Task: estimate the LDA result for ordered CdBiS2I0.5Br0.5 in #8 (remark: doubtful: it includes the strain energy of another functional's geometry).
Answer: E_f -0.67 eV/atom

Task: estimate the PET-MAD-S 1.6 (machine-learned potential) result for ordered Sn0.375Ge0.625 in #8.
Answer: E_f 0.10 eV/atom

Task: estimate the PBEsol result for a (101)-oriented PdPb2 surface in #140 (slab thickness = 11.3 Å) (remark: doubtful: it includes the strain energy of another functional's geometry).
Answer: specific surface energy 0.65 J/m^2

Task: estimate the PBE result for normal spinel MgIn2S4.
Answer: lattice parameter a 10.88 angstrom, density 3.938 g/cm3, avg. NN distance r_NN 2.535 angstrom and average distance between Mg and its 4 nearest neighbours 2.490 angstrom
When it is measured, a = 10.687 Å (spinel) and the density is 4.132 g/cm³ (spinel, X-ray density).

Q: What does PBEsol give for a (110)-oriented EuS surface in #225 (slab thickness = 12.1 Å)?
A: The avg. NN distance r_NN is 2.806 angstrom, the extent of the slab's atomic coordinates along the surface normal is 10.10 angstrom and the smallest interatomic separation is 2.768 angstrom.

Task: estimate the SCAN result for C substituting for N (next to 6 Hf) in Hf2ZrTi2N5 in R-3m (5% C).
Answer: density of states within about 0.4 eV of the Fermi energy 0.338 states/eV per atom

Task: estimate the HSE06 result for a thin film exposing the (11-20) face of ScBC (thickness ≈ 7 Å).
Answer: calculated E_g 0.00 eV

Q: What does PBEsol give for the (11-20) surface of Al2AsSb in R3m (6.3 Å film) (remark: doubtful: it includes the strain energy of another functional's geometry)?
A: The specific surface energy is 0.69 J/m^2.

Q: What does PBE give for In2SiGeO7 in #8?
A: The average volume per atom is 13.0 Å³ per atom.

Q: What does r²SCAN give for a thin film exposing the (100) face of Cu2Sb (≈8 Å thick, Cu → Au substitution at the outermost Cu sites)?
A: The work function Φ is 4.64 eV.

Q: What does HSE06@PBE give for the (010) surface of GeSiO4 in Pc (15.3 Å film)?
A: The calculated lowest direct bandgap is 3.446 eV.

Task: estimate the LDA result for an ultrathin sheet of hexagonal graphite (C) (1 monolayer) (remark: doubtful).
Answer: work function Φ 4.61 eV
Experiment gives C (graphene, P63/mmc) a work function of 4.5 eV (monolayer, UPS).

Q: What does PET-OMat-S (machine-learned potential) give for Fe_Co in CoCuSi4 in #166 (site fraction 1/4)?
A: The energy of substitution is 0.05 eV.

Q: What does mBJ give for N_O in stishovite (SiO2) in #136 (6.25% N doping) (remark: doubtful)?
A: The calculated widest band gap in the vicinity of the Fermi level is 3.748 eV.
Measurements on undoped SiO2 (P42/mnm) find an optical gap of 8.75 eV (single crystal, 290 K, optical absorption threshold).

Q: What does PBE give for Sn_Ga in CaGa in #63 (12.5% Sn doping)?
A: The density of states within about 0.4 eV of the Fermi energy is 0.559 states/eV per atom.

Q: What does PBEsol give for a (11-20)-oriented hexagonal diamond Si surface (slab thickness 7.7 Å, H-passivated)?
A: The z_max − z_min of the non-H nuclei in the slab is 5.702 angstrom and the smallest separation between two non-hydrogen atoms is 2.342 angstrom.

Task: estimate the r²SCAN result for Ga_Cd in ordered Cd0.5Hg0.5S in #115 (site fraction 1/8).
Answer: lattice parameter a 4.176 angstrom, cell length c 5.894 angstrom, ⟨d_NN⟩ (dopant site, 4-fold coordination) 2.322 angstrom and relative change in volume per atom -0.423 %

Task: estimate the PBEsol result for a (100)-oriented o-HfO2 surface in #29 (slab thickness = 10.4 Å).
Answer: specific surface energy 1.60 J/m^2

Task: estimate the PBEsol result for FeRh2Ni in #187 (remark: doubtful).
Answer: lattice parameter a 2.613 angstrom, cell length c 8.126 angstrom, density 11.07 g/cm3, avg. NN distance r_NN 2.513 angstrom and smallest interatomic separation 2.495 angstrom

Task: estimate the PBEsol result for a (001)-oriented InSb surface in #205 (slab thickness = 7.9 Å).
Answer: E_vac − E_CBM 3.98 eV
Measurements on InSb (zincblende, F-43m) find an electron affinity of 4.59 eV (298 K).

Task: estimate the PBEsol result for a (100)-oriented ordered PtGe0.5Si0.5 surface in #31 (slab thickness = 9.1 Å).
Answer: specific surface energy 1.54 J/m^2

Task: estimate the PBE result for a (010)-oriented CdHgZnTe3 surface in #44 (slab thickness = 9.2 Å).
Answer: ionisation energy 5.13 eV

Task: estimate the PBEsol result for a (100)-oriented MgHg2Zn3O6 surface in #5 (slab thickness = 5.1 Å).
Answer: E_vac − E_CBM 4.17 eV

Q: What does PBE give for a (100)-oriented t-ZrO2 surface (slab thickness = 9.0 Å)?
A: The calculated E_g is 3.03 eV.
In the lab, bulk ZrO2 (tetragonal, P42/nmc) shows a band gap of 5.8 eV.

Task: estimate the PBE result for a (111)-oriented Ni surface (slab thickness = 4.1 Å).
Answer: work function Φ 5.01 eV
In experiments on it, the work function is 5.2 eV ((111) face).

Task: estimate the HSE06@PBE result for an ultrathin sheet of molybdomenite (PbSeO3) (2-layer).
Answer: E_vac − E_CBM 2.34 eV

Task: estimate the PBE result for the (101) face of tetrataenite (NiFe) (slab thickness = 10.3 Å).
Answer: work function Φ 4.86 eV

Task: estimate the PBEsol result for V_Lu^0 in ordered LuAl0.5Ga0.5B4 in #38 (24-atom host supercell).
Answer: density of states within about 0.4 eV of the Fermi energy 0.149 states/eV per atom

Task: estimate the PBE result for Ni2Ge in Pnma.
Answer: average volume per atom 12.0 Å³ per atom

Task: estimate the LDA result for CoMg4O5 in Immm (remark: doubtful).
Answer: density of states within about 0.4 eV of the Fermi energy 0.304 states/eV per atom and spin polarisation in the vicinity of the Fermi level -86.62 %

Task: estimate the HSE06 result for V_P^0 in 2H-AlP (36-atom host supercell) (remark: doubtful).
Answer: cell spin magnetic moment 1 μ_B

Task: estimate the PBEsol+U result for a (010)-oriented ordered Cd0.5Zn0.5Se surface in #26 (slab thickness = 7.2 Å).
Answer: ionisation energy 5.78 eV